At the HSE06 level, Al₃InBAs₅ (space group No. 8) shows a mean first-shell distance at the As site of 2.375 Å.

According to HSE06, Ru₅PdGe₃ (space group No. 38) (in the PdPt₅Ge₃ lattice) has a N(E) within ~0.2 eV of EF of 0.387 states/eV per atom, a spin polarization ratio near the Fermi energy of -13.76 % and a largest on-site spin moment of 2.098 Bohr magnetons.

Measurements on unstrained MnAlGe (P4/nmm) find a volume of 15.15 Å³/atom (diffraction). At the PBEsol level, C38-type manganese aluminum germanide (uniaxially strained by -1% along [100]) shows an atomic volume of 14.3 Å³ per atom.

At the GAM level, PdCuCoY₄ (space group No. 10) shows an atomic volume of 23.5 Å³ per atom.

According to HSE06, SnNa₂MgS₄ (space group No. 111) has a volumetric mass density of 2.532 g/cm^3, a ⟨dNN⟩ of 2.496 Å, a length of lattice vector a of 5.618 Å, a unit-cell parameter c of 6.590 Å and a Na-site bond length averaged over the 4 nearest neighbours of 2.738 Å.

According to r2SCAN, barium ozonide (BaO₆) (space group No. 15) has an atomic volume of 15.1 Å³ per atom.

At the HSE06+D3 level, Bi₂OS₂ (space group No. 129) (external pressure of 2 GPa) shows an atomic volume of 21.0 Å³ per atom.

At the PBEsol level, BiLa₄Te₃ (space group No. 65) shows an E_f of -1.48 eV atom⁻¹.

At the PET-OMat-S (machine-learned potential) level, Zr₃LiC₂ (space group No. 194) shows an arithmetic mean of the Voigt and Reuss shear moduli of 32.28 GPa, a polycrystalline Young's modulus (Hill) of 82.88 GPa, a C11 of 213.8 GPa, a C12 of 57.28 GPa, a C13 of 22.92 GPa and a C33 of 59.89 GPa.

According to r2SCAN, PtGaAlCu₆O₈ (space group No. 216) has a calculated band gap of 0.00 eV.

According to LDA, Mg2HgZnSeTe3 (space group Pmm2) has a calculated band gap of 0.79 eV.

At the r2SCAN-L level, Hf2FeCu (space group P4/mmm) shows an E_f of -0.18 eV atom⁻¹.

According to PET-OMat-S (machine-learned potential), SnMn₈ (space group No. 139) (remark: without LO-TO splitting) has a maximum zone-center phonon frequency (no LO-TO splitting) of 313 cm^-1.

At the EAM (force field) level, Au₃AgPd₂₀ (space group No. 139) (uniaxially strained by +0.8% along [110]) shows an energy difference ΔE with respect to the unstrained lattice of 0.217 meV atom⁻¹ and a longitudinal stress in uniaxial tension (+) or compression (−) of 0.580 GPa.

In experiments on unstrained C (graphite, P63/mmc), the refractive index is 2.5 (at 589 nm). At the r2SCAN+rVV10 level, 2H graphite (carbon) (uniaxially strained by -0.75% along [11̄00]) shows a reflectance R at λ = 589 nm of 27.11 %, a refractive index at 589 nm of 2.510, an Im(ñ) at 589 nm of 1.206, a refractive index at 193 nm of 0.813 and an Im(ñ) at 193 nm of 0.648.

According to PBEsol, CuCo₄ (space group No. 87) (in the Ir₄Cu lattice) has a N(E) within ~0.2 eV of EF of 1.185 states/eV per atom, a spin polarization ratio near the Fermi energy of -72.08 % and a largest on-site spin moment of 1.854 Bohr magnetons.

At the HSE06+D3(BJ) level, C₁₀H₁₂Cl₂AgN₄O₂ (space group No. 2) (external pressure of 1.5 GPa) shows a calculated band gap of 0.00 eV.

According to SevenNet-l3i5+D3(BJ) (machine-learned potential), HfZnY₂O₆ (space group No. 12) has a bulk modulus of 134 GPa.

At the r2SCAN+rVV10 level, GeH₃BCl₅PSi (space group No. 11) (external pressure of 1 GPa) shows an electron effective mass of 1.78 m_e.

According to HSE06, LiS (space group Fm-3m) has a calculated band gap of 0.00 eV.

According to HSE06, ScY₃O₆ (space group No. 146) has an atomic volume of 13.7 Å³ per atom.

According to rMS-RPBEl, Pt₂RhNi₃ (space group No. 156) (remark: doubtful: it includes the strain energy of another functional's geometry) has an E_f of 0.07 eV atom⁻¹.

At the r2SCAN level, LiNa₂SbS₄ (space group No. 82) (remark: doubtful: it relaxed to a cell whose proportions differ from the given one's by over 8%) shows an electron effective mass of 1.16 m_e.

At the HSE06 level, GaBP2 (space group R3m) shows a calculated band gap of 1.19 eV.

According to HSE12, MgCu₄Zr (space group No. 216) has a polycrystalline Poisson's ratio ν (Hill average) of 0.292, a polycrystalline longitudinal elastic wave velocity vl of 5.123 km/s, a speed of sound (shear waves, polycrystal) of 2.776 km/s and a Debye characteristic temperature from elastic data of 376.3 K.

According to LDA, Ag₃AuY₂ (space group No. 99) has a N(E) within ~0.2 eV of EF of 0.392 states/eV per atom.

At the WC level, AcLi₂NaP₂ (space group No. 164) shows a harmonic mean of the directional hole effective masses of 0.443 m_e.

At the PET-OMAD-S (machine-learned potential) level, PbZrSe3 (space group Pnma) shows a bulk modulus of 27 GPa.

At the HSE06 level, VKN₂ (space group No. 227) shows a calculated band gap of 1.32 eV.

At the SOGGA level, Cd₄La₃ (space group No. 71) (remark: doubtful: it includes the strain energy of another functional's geometry) shows an E_f of -0.29 eV atom⁻¹.

According to rev-vdW-DF2, HfTiS3Se (space group Pm) (on the lattice of HfZrS3Se) (remark: doubtful: the gap is so narrow that the bands may be inverted) has a harmonic mean of the directional hole effective masses of 0.668 m_e.

At the HSE06 level, LuS₂ (space group No. 14) shows a calculated band gap of 0.95 eV.